As measured, HgIn2S4 (Fd-3m) has a smallest direct gap of 1.75 eV (optical reflection). When HgIn2S4 (space group P21/m) is calculated with HSE06, the calculated E_g (direct) is 1.49 eV.